Calculated properties

crystal	space group	method	remark	calculated bandgap energy [eV]	experiment
Ba2CuO2Se	P4/mmm	HSE06 hybrid DFT	-	1.26	-
Ca2Ir2Al	Immm	r2SCAN meta-GGA	-	0.00	-
Na6PtGe2	R-3m	HSE06 hybrid DFT	-	0.00	-
Y2MoRu3	R-3m	r2SCAN meta-GGA	-	0.00	-
Sr2Pt2ZnAl	Ibam	r2SCAN meta-GGA	-	0.00	-
Ra3Ti2O7	I4/mmm	r2SCAN meta-GGA	-	2.21	-
Cs2PbZnO4	I-4	HSE06 hybrid DFT	-	2.39	-
Ba2DyCu4O8	Cmmm	HSE06 hybrid DFT	4f levels left out	0.00	-
La2AgAuSn2	P3m1	r2SCAN meta-GGA	-	0.00	-
CsAgV2Cl8	P-3	HSE06 hybrid DFT	-	3.26	-
Na2ZrSb2Se6	C2/m	HSE06 hybrid DFT	-	1.59	-
TaGe	P213	r2SCAN meta-GGA	-	0.00	-
K3Na2PuO6	C2/m	r2SCAN meta-GGA	-	2.28	-
CoAu2(CN)8·8H2O	P-1	HSE06 hybrid DFT	-	4.04	-
K5LaO4	Immm	HSE06 hybrid DFT	-	2.88	-
C12H12BN8Tl	P-1	HSE06 hybrid DFT	-	5.20	-
LiRaP	Pnma	r2SCAN+rVV10	-	1.18	-
Sr5Bi3F	I4/mcm	HSE06 hybrid DFT	-	0.52	-
Rb3Np3SnSe8	P2/m	HSE06 hybrid DFT	-	0.00	-
UTiNb2O10	Fddd	HSE06 hybrid DFT	-	4.12	-
VSe4Br	C2/c	HSE06 hybrid DFT	-	0.50	-
MgGaTe3	P21/m	HSE06 hybrid DFT	-	0.00	-
BaPd2As2	P21/m	HSE06 hybrid DFT	-	0.00	BaPd2As2 (P4/mmm): band gap = 0 eV (a metal, no gap)
V3Se4S2	P-6m2	HSE06 hybrid DFT	-	0.00	-